{"formula": "CuNi3", "sg": "Fmmm", "xc": "PBEsol+SOC", "magnetic moment [μB per atom]": 0.36}
{"formula": "InGa3AsN3", "sg": "Pm", "xc": "PET-OMAD-S (machine-learned potential)", "heat of formation [eV per atom]": -0.24}
{"formula": "Be4SeO3", "sg": "P-43m", "xc": "r2SCAN", "volume [Å^3/atom]": 9.2}
{"formula": "As3 Ga3 In2 Sb2", "sg": "Imm2, No. 44", "xc": "r2SCAN", "lowest zone-center optical phonon frequency (negative if imaginary) [cm-1]": 39.68}
{"formula": "scheelite-type LuVO4", "sg": "I4_1/a, No. 88", "xc": "PET-OMAD-S (machine-learned potential)", "volume [Å^3/atom]": 11.3, "expt.": "LuVO4 (I41/amd): volume 12.80 Å³/atom (298 K, diffraction)"}
{"formula": "Al3 Cu2 Ti1", "sg": "P4/mmm, No. 123", "xc": "PET-OMat-S (machine-learned potential)", "modulus of rigidity (Hill average) [GPa]": 46.39, "VRH Young's modulus [GPa]": 123.1, "C11 [GPa]": 164.8, "C12 [GPa]": 82.93, "C13 [GPa]": 110.0, "C33 [GPa]": 131.8}
{"formula": "YWN3", "sg": "Cmcm", "xc": "LDA", "volume [Å^3/atom]": 13.1}
{"formula": "Se2 Te1", "sg": "P4_12_12, No. 92", "xc": "PBEsol", "lowest zone-center optical phonon frequency (negative if imaginary) [cm-1]": 35.35}
{"formula": "Cs2GeCl4Br2", "sg": "I4/mmm", "xc": "HSE06+BSE", "lowest direct exciton binding energy [eV]": 1.517, "photon energy of the first optically allowed exciton resonance [eV]": 2.246}
{"formula": "Ir1 Ta1", "sg": "I4_1/amd, No. 141", "xc": "r2SCAN", "volume [Å^3/atom]": 15.9, "expt.": "Ir1 Ta1 (Pmma): volume 15.47 Å³/atom (diffraction)"}
{"formula": "IrAsS", "sg": "Pca21", "xc": "PET-OMAD-S (machine-learned potential)", "heat of formation [eV per atom]": -0.63}
{"formula": "Ag1 Au1 Sn1", "sg": "P4/nmm, No. 129", "xc": "r2SCAN", "heat of formation [eV per atom]": -0.07}
{"formula": "Sr2ZnSbAs", "sg": "Cmc21", "xc": "r2SCAN", "directionally averaged hole effective mass (harmonic mean) [m0]": 0.212}
{"formula": "B3 Ga1 P2 Sb2", "sg": "Cmm2, No. 35", "xc": "LDA", "heat of formation [eV per atom]": 0.18}
{"formula": "Mg3 Y1", "sg": "Pm-3m, No. 221", "xc": "LDA", "volume [Å^3/atom]": 23.9}
{"formula": "P2 Pd2 Ta1", "sg": "P-3m1, No. 164", "case": "in the ZrPd2P2 lattice", "xc": "LDA", "density of electronic states g(E) within roughly 0.2 eV on either side of the Fermi level [states/eV per atom]": 0.526}
{"formula": "WC-type NbN", "xc": "LDA", "density of electronic states g(E) within roughly 0.2 eV on either side of the Fermi level [states/eV per atom]": 0.128}
{"formula": "Cd3HgZn2S6", "sg": "P3m1", "xc": "LC-ωPBE", "calculated E_g [eV]": 6.73}
{"formula": "Cu2 Ni1 Sn4", "sg": "C2/m, No. 12", "xc": "PBEsol", "lowest zone-center optical phonon frequency (negative if imaginary) [cm-1]": 73.76}
{"formula": "Ir1 Nb2 Pt5", "sg": "I4/mmm, No. 139", "case": "uniaxial strain ∥ [100]: -3%", "xc": "r2SCAN+SOC", "density of electronic states g(E) within roughly 0.2 eV on either side of the Fermi level [states/eV per atom]": 0.871, "energy difference ΔE with respect to the unstrained lattice [meV per atom]": 16.03, "σ_uniaxial (tensile > 0) [GPa]": -11.78}
{"formula": "Ge1 In4 P2 S1", "sg": "I-42m, No. 121", "xc": "PET-MAD-S 1.6 (machine-learned potential)", "volume [Å^3/atom]": 26.7}
{"formula": "Ge2 Pb3 Si4 Sn3", "sg": "Cm, No. 8", "xc": "SCAN", "density of electronic states g(E) within roughly 0.4 eV on either side of the Fermi level [states/eV per atom]": 0.066}
{"formula": "GaCl", "sg": "Cmcm", "case": "-0.8% uniaxial strain along [001]", "xc": "r2SCAN+D3(BJ)", "remark": "doubtful: it relaxed to a cell whose proportions differ from the given one's by over 8%", "volume [Å^3/atom]": 25.2}
{"formula": "Au2 Hf1 Nb2 Ta3", "sg": "I4mm, No. 107", "xc": "r2SCAN", "volume [Å^3/atom]": 18.2}
{"formula": "La1 O4 W1", "sg": "Cmmm, No. 65", "xc": "HSE06", "volume [Å^3/atom]": 14.3}
{"formula": "Sn4GeSe5", "sg": "R-3m", "xc": "optB88-vdW", "volume [Å^3/atom]": 27.9}
{"formula": "Ir1 Pt2", "sg": "P-3m1, No. 164", "xc": "PBEsol", "remark": "without LO-TO splitting", "highest optical phonon frequency at Γ [cm-1]": 178}
{"formula": "RbNa2CuO2", "sg": "I4/mmm", "case": "on the lattice of CsNa2CuO2", "xc": "LC-ωPBE", "calculated lowest direct bandgap [eV]": 9.034}
{"formula": "Ag1 Na1 Te1", "sg": "P6_3/mmc, No. 194", "xc": "HSE06", "volume [Å^3/atom]": 26.8}
{"formula": "AlMoSiN", "sg": "P63mc", "xc": "PBEsol+SOC", "density of electronic states g(E) within roughly 0.2 eV on either side of the Fermi level [states/eV per atom]": 0.522}
{"formula": "O6 Sr2 Ti1 Zr1", "sg": "C2/m, No. 12", "xc": "rMS-RPBEl", "effective mass of electrons [m0]": 0.74}
{"formula": "Al3 B1 In1 P5", "sg": "R3m, No. 160", "xc": "r2SCAN", "directionally averaged hole effective mass (harmonic mean) [m0]": 0.362}